CaSb2SnO6 (R3) by r2SCAN meta-GGA (remark: doubtful) -> static k value 7.8
sodium rhodium selenide (NaRhSe2) (R-3m) by r2SCAN meta-GGA (remark: doubtful) -> static k value 15.3
ScHOSe (P21/m), in the YHOSe lattice by r2SCAN meta-GGA -> static k value 25.8
wolframite-type ScTaO4 (P2/c), -2% [010] uniaxial strain by DFT (PBEsol) -> static k value 23.8
strontium hafnium oxide (SrHfO3) (C2/m) by r²SCAN+D3(BJ) -> static k value 12.1; vs experiment: SrHfO3 (orthorhombic perovskite, Pnma): static permittivity = 26.2 (300 K, parallel-plate capacitance)
GeS2 (Pna21) by DFT (PBEsol) -> static k value 9.6
Cs2SrZn2Se3S (Cm) by r2SCAN meta-GGA -> static k value 9.8
Cs2TiBr5I (I4mm), -0.5% biaxial strain in the (110) plane by DFT (PBEsol) (remark: doubtful) -> static k value 8.9
potassium chloride (KCl2) (I4/mmm) by r2SCAN meta-GGA -> static k value 8.3
potassium thallium indium chloride (K2TlInCl8) (I-4) by DFT (PBEsol) -> static k value 8.3
ZnScAlSSe3 (P1) by DFT (PBEsol) -> static k value 9.6
AgAlSTe (Cc) by r2SCAN meta-GGA -> static k value 8.9
potassium tantalum niobium oxide (K2TaNbO6) (Imm2), biaxially strained by +2% in the (010) plane by r2SCAN meta-GGA -> static k value 33.7; vs experiment: KTa0.50Nb0.50O3 (alloy): static permittivity = 290 (at 12.5 GHz, 350 nm film on R-plane sapphire, resonant cavity)
MgAg2SiS4 (I-42m), P = 1 GPa by r2SCAN meta-GGA -> static k value 7.6
ZnAlPTe (R3m) by DFT (PBEsol) (remark: doubtful) -> static k value 11.2
delafossite ScCuO2 (R-3m) by DFT (PBEsol) -> static k value 13.5
gallium selenide (Ga2Se5) (I4/m) by r2SCAN meta-GGA -> static k value 25.4
scheelite-type YVO4 by DFT (PBEsol) -> static k value 16.5; vs experiment: YVO4 (I41/amd): static permittivity = 9.9 (polycrystal, microwave dielectric measurement)
indium aluminum oxide (InAlO3) (R-3) by DFT (PBEsol) -> static k value 12.1
strontium copper lanthanum selenide (SrCuLaSe3) (P21/m) by DFT (PBEsol) (remark: doubtful) -> static k value 14.9
CdBe7S5Se3 (P3m1), +1.5% biaxial strain in the (0001) plane by r2SCAN meta-GGA -> static k value 8.0
beryllium zinc sulfide (BeZn2S3) (Imm2) by r²SCAN+D3(BJ)-ATM -> static k value 8.1
SnF3 (Fm-3m) by DFT (PBEsol) -> static k value 9.0
LaScNb2O8 (I-4) by DFT (PBEsol) -> static k value 33.8
rubidium palladium selenide (Rb2PdSe2) (Immm) by r2SCAN meta-GGA -> static k value 8.9
NaAg2BiBr3Cl3 (P1) by r2SCAN meta-GGA -> static k value 12.1
Na3WO3F3 (R3), +2.4% [0001] uniaxial strain by r2SCAN meta-GGA -> static k value 5.9
potassium scandium fluoride (KSc2F7) (Cmmm) by r2SCAN meta-GGA -> static k value 9.1
ScPS2 (Cm) by DFT (PBEsol) (remark: doubtful) -> static k value 13.2
KHI2 (P63/mmc) by DFT (PBEsol) -> static k value 7.7
potassium sodium zinc hydride (KNa2ZnH5) (Immm), biaxially strained by -1.5% in the (001) plane by r2SCAN meta-GGA -> static k value 13.3
beta-PtI2 (P21/c) by DFT (PBEsol) (remark: doubtful: differences from other cells or methods may come from unequal k-meshes, smearings or other settings) -> static k value 13.3